Sn3STe2 in P-3m1, -1% [0001] uniaxial strain
functional: PBE
average volume per atom: 29.9 Å^3/atom

4H-germanium, biaxial ε∥ = +2.25%, (10-10) plane
functional: MS2
average volume per atom: 23.8 Å^3/atom
observed: unstrained Ge (Fd-3m): volume 22.63 Å³/atom (diffraction)

Ga3AlN4 in Pm
functional: GFN1-xTB (tight binding)
average volume per atom: 12.8 Å^3/atom

TaGe in I41md
functional: PBE
average volume per atom: 18.3 Å^3/atom

NiPt in Pm-3m
functional: MEAM (force field)
average volume per atom: 12.8 Å^3/atom

Sn4S2Se3Te3 in P3m1
functional: PBE+D3(BJ)
average volume per atom: 26.2 Å^3/atom

zinc-blende gallium nitride in F-43m, biaxial ε∥ = +1.2%, (110) plane
functional: PET-OMat-S (machine-learned potential)
average volume per atom: 12.0 Å^3/atom
observed: unstrained GaN (P63mc): volume 11.52 Å³/atom (diffraction)

rubidium-intercalated graphite (RbC8), at 8 GPa
functional: r2SCAN
average volume per atom: 11.9 Å^3/atom